NaAlSeS [C2/c] by r²SCAN -> formation energy -1.3 eV per atom
RbHIBr [R3m] by r²SCAN+rVV10 -> formation energy -0.9 eV per atom
Pt3Ge [I4/mcm] by r²SCAN -> formation energy -0.3 eV per atom
orthorhombic SnSe [Pnma] by vdW-DF3-opt2 -> formation energy -0.5 eV per atom [experiment: formation enthalpy = -88.7 kJ/mol, or -0.46 eV/atom (298.15 K)]
příbramite (CuSbSe2) by r²SCAN+D4 -> formation energy -0.2 eV per atom [experiment: formation enthalpy = -98.49 kJ/mol (powder, 298 K, EMF)]
ZrPtSi [Pnma] by PBEsol -> formation energy -1.2 eV per atom
BiTe2Br4 [P-1] by r²SCAN+rVV10 -> formation energy -0.5 eV per atom
TiW3P4 [Pm] by r²SCAN -> formation energy -0.6 eV per atom
CuTe2 [C2/m] by r²SCAN+rVV10 -> formation energy 0.0 eV per atom
Zn2ScGaO5 [R3m] by HSE06 -> formation energy -2.3 eV per atom
SrPt2Ge [R-3m] by r²SCAN -> formation energy -0.8 eV per atom
TlInSiS4 [I222] by r²SCAN+rVV10 -> formation energy -0.7 eV per atom
eitelite Na2Mg(CO3)2 by r²SCAN -> formation energy -2.0 eV per atom
CuIn2 [P4/mmm] by PBEsol -> formation energy 0.0 eV per atom
La2RhGe3 [P-6m2] by r²SCAN -> formation energy -0.8 eV per atom
ZrTiN2 [I41/amd] by r²SCAN -> formation energy -1.9 eV per atom
Pt3P2S8 [P-3m1] by r²SCAN+D4 -> formation energy -0.4 eV per atom
Cs2BiCuBr6 [Cm] by r²SCAN -> formation energy -1.3 eV per atom
FrUTaO6 [P21] by PBEsol -> formation energy -2.9 eV per atom
K2InBrCl2 [Immm] by optB86b-vdW -> formation energy -1.6 eV per atom
TaWAs2 [P-6m2] by r²SCAN -> formation energy -0.2 eV per atom
As2SO6 [P21212] by r²SCAN+D4 -> formation energy -1.3 eV per atom [experiment: As2SO6 (phase not stated): formation enthalpy = -1194.3 kJ/mol, or -1.3754 eV/atom (298.15 K)]
Ac3InO6 [R-3] by r²SCAN -> formation energy -3.1 eV per atom
SrPt3P [I4mm] by PBEsol -> formation energy -0.8 eV per atom